Q: What does r²SCAN give for Al2 S1 Se2 (Cm, no. 8)?
A: The calculated Eg^dir is 1.800 eV.

Q: What does r2SCAN+D4 give for SiP (P-3m1) (+0.5% biaxial strain in the (0001) plane)?
A: The calculated Eg^dir is 2.124 eV.
Experimentally, unstrained SiP (Cmc21) has a band gap of 1.71 eV.

Task: estimate the r2SCAN+D3(BJ)-ATM result for ZnTa2N4 (Fd-3m).
Answer: calculated Eg^dir 0.553 eV

Q: What does DSH+SOC give for Al3 Ga3 S3 Se2 Te1 (P31m, no. 157) (+2% biaxial strain in the (0001) plane)?
A: The calculated Eg^dir is 2.310 eV.

Task: estimate the r2SCAN+SOC result for Al3 Ga1 In1 N5 (Imm2, no. 44).
Answer: calculated Eg^dir 3.210 eV

Task: estimate the r2SCAN50 result for BeO (I4/m) (+4.5% biaxial strain in the (001) plane).
Answer: calculated Eg^dir 10.98 eV
Measurements on unstrained BeO (P63mc) find a band gap of 10.6 eV.

Task: estimate the PBEsol0 result for Hg1 Mg1 S2 (R3m, no. 160) (at 1 GPa).
Answer: calculated Eg^dir 2.317 eV

Task: estimate the HSE result for As1 N1 O1 (Cc, no. 9) (on the lattice of PNO).
Answer: calculated Eg^dir 5.061 eV

Task: estimate the M06-HF result for Bi2 Na1 Rb1 Se4 (C2, no. 5).
Answer: calculated Eg^dir 6.670 eV

Q: What does PBEsol+D3(BJ) give for As2 Be1 Mg1 P2 Sn2 (P1, no. 1) (+3% biaxial strain in the (001) plane, other dimensions held)?
A: The calculated Eg^dir is 0.558 eV.

Task: estimate the r2SCAN+SOC result for La2 Nb1 Se8 Ta1 (C2, no. 5).
Answer: calculated Eg^dir 0.502 eV

Q: What does HSE give for Al1 N2 Sc1 (R-3m, no. 166) (at 8 GPa)?
A: The calculated Eg^dir is 3.814 eV.

Task: estimate the HSE result for Cd5HgSe6 (P31m).
Answer: calculated Eg^dir 1.274 eV

Q: What does HSE give for B3P2Sb (P3m1) (-1% biaxial strain in the (0001) plane)?
A: The calculated Eg^dir is 2.513 eV, the strain energy per atom is 3.365 meV/atom and the ⟨σ∥⟩ (tension positive) is -3.929 GPa.

Q: What does HISS give for strontium scandate (Fd-3m, no. 227)?
A: The calculated Eg^dir is 6.622 eV.

Q: What does B3LYP give for Au2 Cd1 Se2 Si1 Te2 (C2, no. 5)?
A: The calculated Eg^dir is 1.665 eV.

Task: estimate the HSE result for Hf1 Mg1 O6 Sc1 Y1 (R3, no. 146) (-2.4% biaxial strain in the (0001) plane).
Answer: calculated Eg^dir 6.463 eV

Task: estimate the r2SCAN+SOC result for Hf1 Pt1 Se6 Zr1 (Cm, no. 8).
Answer: calculated Eg^dir 0.824 eV

Task: estimate the sX-LDA result for Hg2 Mg2 S1 Se1 Te2 (Cmm2, no. 35).
Answer: calculated Eg^dir 0.903 eV

Q: What does r2SCANh give for Ag2 In1 O4 Sc1 (P-3m1, no. 164)?
A: The calculated Eg^dir is 2.859 eV.

Task: estimate the r²SCAN result for Ag1 Au1 Ba1 S2 (Cmme, no. 67).
Answer: calculated Eg^dir 1.115 eV

Task: estimate the DD-RSH-CAM result for Li1 Se1 Te1 Y1 (R3m, no. 160).
Answer: calculated Eg^dir 3.099 eV

Task: estimate the SG4 result for Ag2 F6 Pt1 (R-3, no. 148) (+0.75% shear strain between [1-100] and [0001]).
Answer: calculated Eg^dir 2.290 eV

Q: What does HSE03 give for F6 Ga1 Nb1 (P312, no. 149) (+0.8% biaxial strain in the (0001) plane)?
A: The calculated Eg^dir is 3.978 eV.